Calculated properties

| formula | space group | case | method | remark | result | experimental value |
|---|---|---|---|---|---|---|
| rock-salt BaSe | - | - | DFT (LDA) | - | directionally averaged hole effective mass (harmonic mean) 0.453 m_e | - |
| GaBP$_{2}$ | P3m1 | - | DFT (r2SCAN) | - | lowest zone-center optical phonon frequency (negative if imaginary) 116.0 cm-1 | - |
| YNiSb | F$\bar{4}$3m | - | WC | - | computed minimum direct band gap 1.271 eV | - |
| LiAsH$_{6}$ | R$\bar{3}$ | - | PET-MAD-S 1.6+D3(BJ) (machine-learned potential) | - | K$_{0}$ 14 GPa | - |
| ordered Sc$_{0.5}$Al$_{0.5}$N | R3m | uniaxially strained by -0.8% along [1$\bar{1}$00] | DFT-PBEsol | doubtful | directionally averaged hole effective mass (harmonic mean) 2.169 m_e | - |
| TiTa$_{2}$NbC$_{4}$ | I$\bar{4}$m2 | - | PET-OMAD-S (machine-learned potential) | - | E$_{form}$ -0.8 eV atom⁻¹ | - |
| antifluorite Rb2Te | Fm-3m | -1% uniaxial strain along [001] | DFT (r2SCAN) | - | volume 52 Å3/atom | - |
| hcp Zn | P6$_{3}$/mmc | under biaxial strain of -1.2% in the (0001) plane | PBEsol+D3(BJ) | doubtful | strain-induced change in total energy 3.092 meV atom⁻¹ | - |
| CaCd$_{2}$P$_{2}$ | P$\bar{3}$m1 | under biaxial strain of -1.2% in the (0001) plane | DFT (LDA) | - | strain-induced change in total energy 3.293 meV atom⁻¹; mean in-plane stress σ$_{∥}$ (positive = tensile) -2.021 GPa | - |
| ordered Sc$_{0.5}$In$_{0.5}$N | R$\bar{3}$m | - | PBEsol+SOC | - | computed minimum direct band gap 2.554 eV | - |
| Fe$_{3}$Ag | Pm$\bar{3}$m | - | DFT-PBEsol | - | E$_{form}$ 0.4 eV atom⁻¹ | - |
| AlBN$_{2}$ | P3m1 | - | PBEsol on HSE06 bands with spin–orbit coupling | - | isotropic average of the electron mobility at T = 300 K 136.6 cm²/Vs; electron mobility perpendicular to the c axis at 300 K 97.36 cm²/Vs; c-axis component of the electron mobility tensor at 300 K 215.1 cm²/Vs; μ$_{e}$ along the stress axis at 300 K 97.36 cm²/Vs; mean electron mobility transverse to the applied stress at 300 K 156.2 cm²/Vs | - |
| rutile-type IrO$_{2}$ | - | under biaxial strain of -0.75% in the (100) plane | DFT-PBEsol | - | electron-phonon coupling strength λ 0.159; electronic MFP λ$_{e}$ (T = 300 K) 16.12 nm | - |
| Na$_{2}$HF | P4/mmm | - | DFT-PBE | - | polycrystalline shear modulus in the Voigt-Reuss-Hill approximation 23.61 GPa; E$_{VRH}$ 57.21 GPa; max. Γ phonon freq. (computed cell) 817.0 cm-1; VRH Poisson's ratio 0.211; polycrystalline longitudinal elastic wave velocity v$_{l}$ 5.650 km s⁻¹; transverse elastic wave velocity in the polycrystal 3.418 km s⁻¹ | - |
| sphalerite ZnSe | - | under biaxial strain of +1% in the (001) plane | DFT-PBE | - | strain-induced change in total energy 1.067 meV atom⁻¹; mean in-plane stress σ$_{∥}$ (positive = tensile) 0.717 GPa | - |
| fcc Pd | - | - | DFT-PBE | - | elastic tensor component C$_{44}$ 64.67 GPa; VRH Poisson's ratio 0.381; polycrystalline longitudinal elastic wave velocity v$_{l}$ 4.456 km s⁻¹; transverse elastic wave velocity in the polycrystal 1.955 km s⁻¹; elastic-constant Debye temperature T$_{D}$ 264.3 K | C44 71.73 GPa (cubic, single crystal, 300 K), Poisson's ratio 0.375, longitudinal speed of sound 4.64 km/s (cubic, 0 K), transverse speed of sound 1900 m/s (fcc), Debye temperature 274 K (fcc) |
| CaCl$_{2}$ | Fm$\bar{3}$m | - | hybrid DFT (HSE06) | - | computed energy gap 6.4 eV | CaCl2 (Pnnm): band gap 10.5 eV (single crystal, XPS and quantum yield) |
| gamma-TiCu | - | under biaxial strain of -2.4% in the (110) plane | SevenNet-0 (machine-learned potential) | - | strain-induced change in total energy 13.88 meV atom⁻¹; mean in-plane stress σ$_{∥}$ (positive = tensile) -6.714 GPa | - |
| VB$_{2}$ | P6/mmm | constrained to the TaB$_{2}$ lattice | DFT (r2SCAN) | - | phonon-limited in-plane resistivity ρ$_{ab}$ at 300 K 31.29 μΩ·cm; phonon contribution to the c-axis resistivity at 300 K 22.67 μΩ·cm; electron-phonon coupling strength λ 0.656; electronic MFP λ$_{e}$ (T = 300 K) 2.995 nm | unstrained VB2 (AlB2 type, P6/mmm): resistivity 16 μΩ cm (293 K), resistivity 23 μΩ cm |
| ZnGeN2 | R-3m | +1.2% biaxial strain in the (0001) plane | DFT-PBEsol | - | lattice parameter along the a axis 2.990 angstrom; c 14.97 angstrom; volumetric mass density 7.135 g/cc; average nearest-neighbor distance ⟨d$_{NN}$⟩ 2.090 angstrom; shortest Ge nearest-neighbour distance 2.046 angstrom; longest Ge–X distance (X = first-shell neighbor) 2.046 angstrom | - |
| Au | Fm-3m | at 6 GPa | DFT (r2SCAN) | - | volume 17 Å3/atom | Au (Fm-3m) at ambient pressure: volume 16.88 Å³/atom (293 K, diffraction) |
| NiAs-type PtSn | - | under biaxial strain of -3.6% in the (0001) plane | DFT (r2SCAN) | - | electrical resistivity at 300 K 10 μΩ·cm | - |
| Na | Im$\bar{3}$m | P = 2 GPa | PW91 | - | volume 30 Å3/atom | Na (Im-3m) at ambient pressure: volume 37.98 Å³/atom (78 K, diffraction) |
| ordered Mg$_{0.5}$Hg$_{0.5}$S | P$\bar{4}$m2 | under biaxial strain of -1% in the (001) plane | DFT (LDA) | - | volume 23 Å3/atom | - |
| NbMo | P4/mmm | superlattice, 3/3 stacking | DFT-PBEsol | - | electrical resistivity at 300 K 6 μΩ·cm | - |
| RuNi | P4/mmm | - | DFT-PBEsol | - | near-Fermi-level density of states (DOS, window half-width ≈ 0.2 eV) 1.366 states/eV per atom; polarization-averaged intraband plasma energy 7.502 eV; intraband plasma frequency ω$_{p}$ (E ∥ ab) 7.693 eV; c-axis Drude plasma frequency 7.103 eV; (ρλ)_avg over directions 4.392 10⁻¹⁶ Ω m²; ρ$_{0λ}$ within the basal plane 4.338 10⁻¹⁶ Ω m² | - |
| TaNbMoP$_{3}$ | P3m1 | - | DFT-PBE | - | near-Fermi-level density of states (DOS, window half-width ≈ 0.2 eV) 0.406 states/eV per atom | - |
| fcc Al | - | - | PET-OMAD-S (machine-learned potential) | - | volume 16 Å3/atom | volume 16.60 Å³/atom (diffraction) |
| ZnS | F-43m | on the lattice of ZnSe | DFT-PBEsol | - | electron effective mass 0.14 m_e | unstrained ZnS (zincblende, F-43m): electron mass 0.34 m_e (average mass at zone centre) |
| Co$_{3}$OsAl$_{4}$ | Im$\bar{3}$m | - | DFT (LDA) | - | K$_{0}$ 221 GPa | - |
| MgGeN2 | R3m | +2.4% biaxial strain in the (0001) plane | PET-MAD-S 1.6 (machine-learned potential) | - | volume 12 Å3/atom | - |
| Pb$_{2}$MgS$_{3}$ | P$\bar{3}$m1 | - | DFT-PBEsol | - | volumetric mass density 6.459 g/cc; average nearest-neighbor distance ⟨d$_{NN}$⟩ 2.795 angstrom; lattice parameter along the a axis 3.991 angstrom; c 9.971 angstrom; average distance from the Mg site to its 6 nearest neighbors 2.676 angstrom | - |